CaTi2O4 (Cmcm) was studied in DFT-HSE06, where its volume equals 10.7 Å3/atom. When CaTi2O4 (Cmcm) is measured, the volume is 10.87 Å³/atom (diffraction).